With HSE06, we obtain for CuSn (space group P6/mmm) a lowest optical phonon at the zone centre (negative if imaginary) of 34.47 cm⁻¹.
With GLLB-SC, we obtain for SrMg2N2 (space group P-3m1) (uniaxially strained by -0.75% along [1-100]) a calculated band gap of 3.89 eV.
With MS1, we obtain for rhombohedral perovskite LaAlO3 a calculated smallest direct gap of 4.598 eV. In experiments on it, the band gap is 5.6 eV (single crystal, optical measurement).
Calculations on BeCN2 (space group I-42d) (at a pressure of 12 GPa) with G0W0+BSE yield a binding energy of the lowest direct exciton of 1.041 eV, an energy of the lowest bright exciton of 5.827 eV and a refractive index at 589 nm with excitons of 2.004.
With r²SCAN, we obtain for roquesite (CuInS2) ((100) in-plane biaxial strain of -3%) (remark: without LO-TO splitting) a highest zone-center phonon of 328 cm-1. As measured, unstrained CuInS2 (I-42d) has a highest zone-centre phonon of 328 cm⁻¹ (infrared spectroscopy).
With PBEsol, we obtain for CsCuTe (space group P63/mmc) an elastic Debye temperature of 188.2 K.
Calculations on Na2HgSiSe4 (space group I-42m) with r²SCAN+D3(BJ)-ATM yield a mean electronic relative permittivity of 5.447 and a long-wavelength refractive index (mean over directions) of 2.334.
Calculations on CoCuAl2 (space group Pmc21) with PBEsol yield a density of states within about 0.2 eV of the Fermi level of 0.434 states/eV per atom, a shear modulus (Hill average) of 59.06 GPa, a Young's modulus (Hill average) of 156.0 GPa, a Poisson's ratio (Hill average) of 0.321, a longitudinal speed of sound in a polycrystal of 6.134 km/s and a transverse speed of sound in a polycrystal of 3.151 km/s.
With r²SCAN, we obtain for NaAgLi2ZrO4 (space group Cm) an electron effective mass of 0.61 m_e.
With MS0, we obtain for Cs5K3S2Se2 (space group Cm) (uniaxially strained by -1.2% along [100]) a calculated smallest direct gap of 2.595 eV.
With r²SCAN, we obtain for SrLaNaSSe2 (space group Cmcm) a formation energy of -2.01 eV/atom.
Calculations on EuPd2Pt2Ag (space group Imm2) with HSEsol yield a density of states within about 0.2 eV of the Fermi level of 0.473 states/eV per atom, a spin polarisation near the Fermi level of 16.73 % and a largest spin moment on one atom of 6.873 μB.